DFT results

compound & space group & case & method & remark & result & experimental value \\
\hline
trigonal AlAs$_{3}$GaIn (11$\bar{2}$0) & P3m1, trigonal & 6.2 Å film & HSE06 & - & calculated direct gap E$_{g}$,dir 1.200 eV & - \\
InGa2As2Sb & P3m1 & - & SCAN & - & density of states within about 0.4 eV of the Fermi energy 0.030 states/eV per atom & - \\
tetragonal In$_{2}$N$_{5}$Sc$_{2}$Y & I4mm, tetragonal & substitutional Ti impurity at the Sc site (site 2 of 2), 25% Ti & PBEsol & - & lattice parameter a 3.278 Å; mean distance between the dopant and its 6 nearest neighbours 2.259 Å; relative change in volume per atom -0.654 % & - \\
BaZnO2 & P3121 & (10-10) surface, 17.0 Å film & rigid-ion Morse (force field) & - & surface energy 1.1 J/m2 & - \\
WZ AlAs (11$\bar{2}$0) & - & 10.0 Å film & HSE06 & - & calculated bandgap energy 2.2 eV & bulk AlAs (F-43m): band gap = 2.16 eV \\
AuCd-type IrMo (100) & - & 13.4 Å film & WC & doubtful: it includes the strain energy of another functional's geometry & surface energy 2.8 J/m2 & - \\
monoclinic GaO$_{3}$Sc & Cm, monoclinic & substitutional Hg impurity at the Sc site (6-fold site), 1 in 6 & HSE06 & - & calculated largest energy gap near the Fermi level 3.012 eV; calculated HOMO-LUMO gap 0.974 eV; cell spin magnetic moment 1 μ_B; maximum spin magnetic moment on a single atom 0.235 μ_B & - \\
CdAl2 & Immm & (100) surface, 4.3 Å film & RPBE & - & workfunction 4.0 eV & - \\